Calculated properties

compound & space group & system & functional & remark & result & experiment \\
\hline
BeZn4SeTe4 & Imm2, no. 44 & - & r2SCAN meta-GGA & - & hole effective mass m_h* harmonically averaged over directions 0.270 m0 & - \\
Nb2BAs & P63/mmc, no. 194 & - & HISS & - & calculated band gap 0.00 eV & - \\
CoNi5 & P4/mmm & +1.6% uniaxial strain along [110], other dimensions held & DFT (PBEsol) & - & magnetic moment 0.79 μB per atom & - \\
ordered Al0.75Ga0.25Se2 & P1, no. 1 & - & rVV10 & - & K_0 23 GPa & - \\
InGa2Sb2As & Imm2, no. 44 & - & r2SCAN meta-GGA & - & volume 28.6 Å3/atom & - \\
AgCuCdSnSe2S2 & P1 & - & r2SCAN meta-GGA & doubtful: the gap is so narrow that the bands may be inverted & hole effective mass m_h* harmonically averaged over directions 0.461 m0 & - \\
MoCuAl2 & P4/mmm, no. 123 & - & HISS & - & speed of sound (shear waves, polycrystal) 4.035 km s⁻¹; Debye temperature (elastic) 553.7 K & - \\
Sc3CoIn2 & P4/mmm & -1.2% biaxial strain in the (110) plane & PET-OMat-S (machine-learned potential) & - & volume 19.8 Å3/atom & - \\
zircon-type LuVO4 & - & uniaxial [110] strain of +2% & DFT (PBEsol) & without LO-TO splitting & highest Γ-point phonon frequency 903 1/cm & unstrained LuVO4 (I41/amd): highest zone-centre phonon 901 cm⁻¹ (Raman) \\
KCuSe & Cmcm & - & HSE06 hybrid DFT & - & volume 36.1 Å3/atom & KCuSe (P63/mmc): volume 24.06 Å³/atom (diffraction) \\
MnZn3Te4 & P-42m, no. 111 & (110) in-plane biaxial strain of -1.6% & PET-OMat-S+D3(BJ) (machine-learned potential) & - & volume 28.2 Å3/atom & - \\
chalcopyrite AgAlSe2 & I-42d & - & DFT-LDA & - & heat of formation -0.58 eV/atom & - \\
Mg3MoP4 & Pmn21 & - & PET-OMAD-S (machine-learned potential) & - & lowest q = 0 optical phonon frequency ν_opt (minus sign if imaginary) 48.21 1/cm & - \\
ordered In0.25Ga0.75P & P3m1, no. 156 & (10-10) in-plane biaxial strain of -3.6% & r2SCAN meta-GGA & - & strain energy per atom 32.75 meV/atom; average of the two in-plane principal stresses (tension taken as positive) -7.012 GPa & - \\
HfTiGaC & P-3m1, no. 164 & - & AM05 & - & heat of formation -0.79 eV/atom & - \\
Ga3PAs2 & I4/mmm, no. 139 & - & HSE06 hybrid DFT & - & calculated band gap 0.00 eV & - \\
HfPdCuSn & F-43m, no. 216 & - & HSE12s & - & volume 17.1 Å3/atom & - \\
La2InTe & P4/mmm, no. 123 & - & PET-OMat-S (machine-learned potential) & - & volume 34.9 Å3/atom & - \\
CdZn3S3Te & Cm, no. 8 & - & r2SCAN meta-GGA & - & heat of formation -0.76 eV/atom & - \\
VFeF6 & R-3, no. 148 & (0001) in-plane biaxial strain of -1% & HSE12 & - & magnetic moment 0.38 μB per atom & - \\
B3N2As & I-4m2 & +0.75% uniaxial strain along [110] & DFT (PBEsol) & - & volume 8.2 Å3/atom & - \\
Cd2MgSTe2 & P3m1 & - & DFT (PBEsol) & - & K_0 44 GPa & - \\
TaIrRhZn & I-4m2, no. 119 & - & DFT-LDA & - & volume 14.3 Å3/atom & - \\
tetragonal HfO2 & - & +5.4% shear, axes [001] and [110] & M06-2X & - & calculated direct gap E_g,dir 9.445 eV & unstrained HfO2 (monoclinic, P21/c): smallest direct gap 5.61 eV (powder, 300 K, diffuse reflectance) \\